A 2D sheet of TaHf$_2$Se$_6$ (C2/m) (2 layers) was studied in HSE06+D3(BJ), where its theoretical band gap equals 0.00 eV.
CuNi$_2$Ru$_3$ (C2) was studied in HSE06 hybrid DFT, where its theoretical band gap equals 0.00 eV.
Within r2SCAN meta-GGA, a thin film exposing the (110) face of Cu$_3$RuY$_4$ (about 7 Å thick) is found to have a theoretical band gap of 0.00 eV.
Within HSEsol, potassium trichloride (KCl$_3$) (P$\bar{1}$) is found to have a theoretical band gap of 3.62 eV.
Ga$_3$RuZr$_2$ (P6$_3$/mmc) was studied in HSE06 hybrid DFT, where its theoretical band gap equals 0.00 eV.
TiHfAsP (P$\bar{3}$m1) was studied in r2SCAN meta-GGA, where its theoretical band gap equals 0.00 eV.
Within PBEsol+DMFT, MnTe$_4$ (P4/mcc) (remark: not the ground state) is found to have a theoretical band gap of 0.00 eV.
Within r2SCAN meta-GGA, a thin film exposing the (100) face of Pd$_2$SrSi$_2$ (about 8 Å thick, with Pt for the outermost Pd) is found to have a theoretical band gap of 0.00 eV.
a (001)-oriented Al$_2$AuMg$_8$ surface (Immm) (21.4 Å film) was studied in r2SCAN+rVV10, where its theoretical band gap equals 0.00 eV.
Within DFT-LDA, Pt$_5$MnAs (P4/mmm) is found to have a theoretical band gap of 0.00 eV.
Within HISS, the (001) surface of nickel diselenide (NiSe$_2$) (I4$_1$/amd) (9.7 Å film) is found to have a theoretical band gap of 0.00 eV.
Within HISS, a (010)-oriented Ta$_4$CN surface (C2/m) (6.2 Å film) is found to have a theoretical band gap of 0.00 eV.
Within HSE06 hybrid DFT, the (100) surface of Nb3MoCN2 (Immm) (6.5 Å film) is found to have a theoretical band gap of 0.00 eV.
Within r2SCAN+D3(BJ)+SOC, the (101) surface of AuAg5 (P4/mmm) (11.2 Å film) is found to have a theoretical band gap of 0.00 eV.
Within GGA-PBEsol, a (11$\bar{2}$0)-oriented Au$_2$Ca$_2$AsSb surface (P3m1) (9.0 Å film) is found to have a theoretical band gap of 1.07 eV.
Within HSE06 hybrid DFT, Pb$_4$BaTeS$_4$ (Imm2) is found to have a theoretical band gap of 1.11 eV.
In$_5$As$_3$PSb (P1) was studied in HSE06 hybrid DFT, where its theoretical band gap equals 0.48 eV.
HgMnCu$_4$Ge$_2$Te$_8$ (Amm2) was studied in PBEsol+DMFT, where its theoretical band gap equals 0.00 eV.
a (010)-oriented VSrO$_3$ surface (P2$_1$/m) (4.0 Å film) was studied in GGA-PBEsol, where its theoretical band gap equals 0.53 eV.
Within HSE06 hybrid DFT, a (10$\bar{1}$0)-oriented Ir$_2$LaMgGe$_2$ surface (P$\bar{3}$m1) (3.7 Å film) is found to have a theoretical band gap of 0.00 eV.
Within HSE06 hybrid DFT, a (11$\bar{2}$0)-oriented AlAg$_3$ surface (P$\bar{6}$m2) (4.3 Å film) is found to have a theoretical band gap of 0.00 eV.
a (101)-oriented GaZnHf$_4$ surface (P4/mcc) (8.1 Å film) was studied in HSE06 hybrid DFT, where its theoretical band gap equals 0.00 eV.
Within HSE06 hybrid DFT, the (100) surface of ZnTa2O6 (Imm2) (8.4 Å film) is found to have a theoretical band gap of 4.81 eV. As measured, bulk ZnTa2O6 (Pbcn) has a band gap of 4.36 eV.
Within HSE03, La$_2$Sb (P4/nmm) is found to have a theoretical band gap of 0.00 eV. When La2Sb (I4/mmm) is measured, the band gap is 0 eV (a metal, no gap).
Within PBEsol+D3(BJ), a (100)-oriented ZnCaP surface (C2/m) (9.6 Å film) is found to have a theoretical band gap of 0.00 eV.
Within DFT-LDA, the (110) surface of WIr2In (P4/mmm) (4.0 Å film) is found to have a theoretical band gap of 0.00 eV.
Within HSE12s, a (10$\bar{1}$0)-oriented Ga$_2$InRhSc$_4$ surface (R$\bar{3}$m) (5.5 Å film) is found to have a theoretical band gap of 0.00 eV.
Cd$_8$ZnBeS$_4$Te$_6$ (Pm) was studied in PBE0, where its theoretical band gap equals 1.59 eV.
zinc-blende beryllium polonide was studied in revTPSS, where its theoretical band gap equals 1.56 eV.
a (110)-oriented Zr$_2$Hf$_2$N$_3$ surface (C2/m) (9.2 Å film) was studied in HSE12s+SOC, where its theoretical band gap equals 0.00 eV.
Within HSE06 hybrid DFT, a (100)-oriented SnMg$_3$Se$_4$ surface (I$\bar{4}$2m) (15.4 Å film) is found to have a theoretical band gap of 0.31 eV.
Within PBEsol+DMFT, PdTa$_3$ (Pm$\bar{3}$n) is found to have a theoretical band gap of 0.00 eV.